Computed values

WC predicts that Cd$_{5}$Pb$_{3}$S$_{7}$Te (space group Cm, no. 8) has an average electron effective mass of 0.51 m_0. AM05 gives MnPd2Ga (space group Fm-3m) (remark: doubtful: it includes the strain energy of another functional's geometry) a formation energy of -0.43 eV atom⁻¹. Experiment gives it a formation enthalpy of -218 kJ/mol (L21). DFT (r2SCAN) predicts that lutetium nickelate (space group Pnma, no. 62) has a calculated band gap of 0.00 eV. hybrid DFT (HSE06) gives IrCu$_{6}$ (space group C2/m, no. 12) a near-Fermi-level density of states (DOS, window half-width ≈ 0.2 eV) of 0.340 states/eV per atom. DFT (r2SCAN) predicts that Ba$_{2}$RuNbO$_{6}$ (space group P4/mmm, no. 123) (P4/mmm ordered phase, 67% dissimilar pairs) has a net spin moment of 0.10 μ_B/atom. PET-MAD-S 1.6+D3(BJ) (machine-learned potential) predicts that Bi$_{2}$Si$_{3}$O$_{9}$ (space group P6$_{3}$/m, no. 176) (pressurized to 2 GPa) has a cell volume per atom of 13.1 Å³ per atom. r²SCAN+D4 gives SbGa$_{3}$N$_{2}$P$_{2}$ (space group P3m1, no. 156) a near-Fermi-level density of states (DOS, window half-width ≈ 0.2 eV) of 0.198 states/eV per atom. DFT-PBEsol gives Li2TaO3 (space group C2/c) a cell volume per atom of 9.0 Å³ per atom. Stillinger-Weber (force field) gives Cd3STe2 (space group Imm2) a cell volume per atom of 30.7 Å³ per atom. DFT (LDA) predicts that plutonium monoantimonide (space group Fm-3m, no. 225) has a Debye temperature (elastic) of 197.9 K. SG4 predicts that Ag3AsO4 (space group P-43n) has a calculated band gap of 0.00 eV. Experimentally, Ag3AsO4 (P-43n) has a band gap of 1.55 eV (powder, diffuse reflectance). r²SCAN+D3(BJ) predicts that C$_{5}$H$_{5}$ClIP (space group P2$_{1}$/m, no. 11) has a ρ$_{calc}$ of 2.051 g/cm3, a mean NN distance of 1.297 angstrom, a length of lattice vector a of 7.808 angstrom, a b-axis lattice constant of 6.450 angstrom, a c-axis lattice parameter of 8.428 angstrom and a ∠(a, c) of the conventional cell of 99.68 deg. MACE-MPA-0 (machine-learned potential) predicts that CaPbCu$_{4}$O$_{6}$ (space group Pmm2, no. 25) has a polycrystalline shear modulus in the Voigt-Reuss-Hill approximation of 24.38 GPa, a Young's modulus (Voigt–Reuss–Hill average) of 63.87 GPa, a Poisson's ratio (Hill) of 0.310, a v$_{L}$ (polycrystal) of 3.827 km s⁻¹, an isotropic aggregate V$_{S}$ of 2.009 km s⁻¹ and a Debye temperature (elastic) of 279.7 K. DFT-PBEsol gives Ag$_{2}$CdSTe (space group P3m1, no. 156) a calculated band gap of 0.00 eV. r²SCAN+D3(BJ) predicts that C$_{2}$H$_{6}$O$_{6}$ (space group P2$_{1}$/c, no. 14) has an average electron effective mass of 3.68 m_0. hybrid DFT (HSE06) gives AgAuZnSiS$_{4}$ (space group I-4, no. 82) (+2% biaxial strain parallel to (001)) a cell volume per atom of 21.1 Å³ per atom.